First-principles data

| compound | symmetry | experimental value | functional | bulk modulus [GPa] |
|---|---|---|---|---|
| AgAu<sub>2</sub>BaIn | I-4m2, tetragonal | - | r²SCAN | 63 |
| Ba<sub>6</sub>OSi<sub>2</sub> | P2<sub>1</sub>/c, monoclinic | - | r²SCAN | 23 |
| NiPd<sub>2</sub>Sb<sub>4</sub> | C2/m, monoclinic | - | r²SCAN | 94 |
| BaSr3Ag4 | Pm | - | r²SCAN | 29 |
| Ba<sub>2</sub>In<sub>2</sub>O<sub>5</sub> | C2/c, monoclinic | - | r²SCAN | 105 |
| double perovskite IrLiNd<sub>2</sub>O<sub>6</sub> | - | - | r²SCAN | 123 |
| BMg<sub>8</sub>Rh<sub>4</sub> | Fd-3m, cubic | - | r²SCAN | 83 |
| Al<sub>3</sub>Cu<sub>2</sub>HfPdZr<sub>2</sub> | Amm2, orthorhombic | - | r²SCAN | 140 |
| BiCSc<sub>4</sub>Si | Cmcm, orthorhombic | - | r²SCAN | 87 |
| Cl<sub>7</sub>Mg<sub>2</sub>Rb<sub>3</sub> | I4/mmm, tetragonal | - | r²SCAN+rVV10 | 30 |
| Hf<sub>3</sub>N<sub>4</sub> | Fd-3m, cubic | Hf3N4 (I-43d): bulk modulus = 227 GPa (powder, compression measurements) | r²SCAN | 230 |
| RhRu<sub>5</sub>Ta<sub>4</sub> | C2/m, monoclinic | - | r²SCAN | 276 |
| Ba2Pd7 | R-3m | - | r²SCAN | 98 |
| In<sub>2</sub>PdTi | P4/mmm, tetragonal | - | r²SCAN | 109 |
| GaLaO<sub>6</sub>Te | P-31c, trigonal | - | r²SCAN | 146 |
| Sr2MnReO6 | P21/c | - | r²SCAN+U | 137 |